DFT-PBEsol gives Ag2Ta8O21 (space group C2/m) an electron effective mass of 1.54 m_e.
DFT (r2SCAN) gives BaTiO2S (space group Pm) (uniaxially strained by -0.8% along [010]) (remark: doubtful) an electron effective mass of 1.13 m_e.
rev-vdW-DF2 predicts that Cs6OI4 (space group R-3c) has an electron effective mass of 0.34 m_e.
r2SCAN+SOC gives BiTeCl (space group P63mc) (-0.75% uniaxial strain along [0001]) an electron effective mass of 0.41 m_e. Measurements on BiTeCl (P63mc) find an electron mass of 0.2 m_e (doped, in the basal plane, Shubnikov-de Haas oscillations).
DFT-PBE gives Ge2BiSbTe5 (space group Cm) (+3% biaxial strain in the (010) plane) (remark: doubtful: the gap is so narrow that the bands may be inverted) an electron effective mass of 0.11 m_e.
DFT (r2SCAN) gives K2NiF4-type dicalcium silicate an electron effective mass of 0.62 m_e.
DFT (LDA) predicts that KNaZn2F6 (space group Fm-3m) has an electron effective mass of 0.44 m_e.
DFT-PBEsol predicts that BaSrZr2O6 (space group Pmm2) (uniaxially strained by -1.5% along [010]) has an electron effective mass of 0.77 m_e.
PBE+D3(BJ) predicts that HfSnS2Se2 (space group P3m1) (in the TiSnS2Se2 lattice) (remark: doubtful: the gap is so narrow that the bands may be inverted) has an electron effective mass of 0.35 m_e.
DFT (r2SCAN) gives Mg2ScGa3O8 (space group Cm) an electron effective mass of 0.32 m_e.
DFT (r2SCAN) gives cadmium metavanadate (space group Fm-3m) (remark: doubtful: the gap is so narrow that the bands may be inverted) an electron effective mass of 0.33 m_e.
DFT-PBE gives Pb2ZrSnO6 (space group I4mm) an electron effective mass of 0.31 m_e.